## TiTaVO<sub>6</sub> (P4<sub>2</sub>nm)
r2SCAN, with HSE06's ε∞ results
static relative permittivity: 52.5

## NdSbSe (Pnma)
r2SCAN+rVV10 results
static relative permittivity: 23.3

## Sr<sub>2</sub>Nb<sub>2</sub>O<sub>7</sub> (strontium pyroniobate) (Cmc2<sub>1</sub>)
r2SCAN results
static relative permittivity: 48.8
experiment: static permittivity = 48 (at 10 kHz)

## α-lithium aluminate
r2SCAN results
static relative permittivity: 11.0

## ordered Hf<sub>0.5</sub>Ti<sub>0.5</sub>O<sub>2</sub> (P2<sub>1</sub>2<sub>1</sub>2<sub>1</sub>)
r2SCAN results
static relative permittivity: 54.1
experiment: Hf0.5Ti0.5O2 (alloy, Pbcn): static permittivity = 33 (293 K, dielectric measurement at 1 kHz)

## hexagonal gadolinium oxide
r2SCAN, with HSE06's ε∞ results
static relative permittivity: 20.9
experiment: Gd2O3 (cubic anti-bixbyite, Ia-3): static permittivity = 14

## VO2F (Cmcm)
r2SCAN+U results
static relative permittivity: 48.9

## ordered Sc<sub>0.125</sub>Ga<sub>0.875</sub>N (Cm)
r2SCANh results
static relative permittivity: 10.1

## SmAc3Be4O10 (P1)
r2SCAN results
static relative permittivity: 24.7

## MgSc(CN<sub>2</sub>)N (R3m)
r2SCAN results
static relative permittivity: 14.7

## LiZnAlP<sub>2</sub> (I2<sub>1</sub>2<sub>1</sub>2<sub>1</sub>)
r2SCANh results
static relative permittivity: 11.4

## InSi<sub>2</sub>P (Pca2<sub>1</sub>)
r2SCAN+rVV10 results
static relative permittivity: 12.7

## CaNb<sub>2</sub>O<sub>6</sub> (calcium metaniobate) (Pbcn)
r2SCAN results
static relative permittivity: 19.1
experiment: static permittivity = 22.8 (298 K, component 11, at 5-500 kHz)

## B<sub>3</sub>O<sub>2</sub>F<sub>5</sub> (Cc)
r2SCAN results
static relative permittivity: 3.0

## Sc<sub>6</sub>Si<sub>10</sub>O<sub>29</sub> (P-1)
r2SCAN results
static relative permittivity: 9.2

## Na2BiSbSe4 (P21/m)
r2SCAN results
static relative permittivity: 66.6

## TeO<sub>2</sub> (tellurium dioxide) (I4<sub>1</sub>md)
HSE06 results
static relative permittivity: 17.6
experiment: TeO2 (paratellurite, P41212): static permittivity = 23.44 (single crystal, 300 K)

## Zn<sub>5</sub>Si<sub>3</sub>P<sub>6</sub>Te<sub>2</sub> (I-43m)
r2SCANh results
static relative permittivity: 10.9

## Rb<sub>7</sub>BaHfNb<sub>7</sub>O<sub>24</sub> (R3m)
r2SCAN results
static relative permittivity: 31.4

## LaAlN<sub>2</sub> (P3<sub>1</sub>21)
r2SCAN results
static relative permittivity: 20.1

## CsHf<sub>6</sub>O<sub>2</sub>(CN<sub>2</sub>)<sub>3</sub>F<sub>15</sub> (Cm)
r2SCANh results
static relative permittivity: 9.4

## Gd8W7Mo5O48 (P1)
r2SCAN, with HSE06's ε∞ results
static relative permittivity: 6.4

## orthorhombic LaScO3 (Pnma)
r2SCAN results
static relative permittivity: 30.0
experiment: static permittivity = 30 (298 K)

## LiGaSi<sub>2</sub>As<sub>4</sub> (I-4)
r2SCANh results
static relative permittivity: 11.5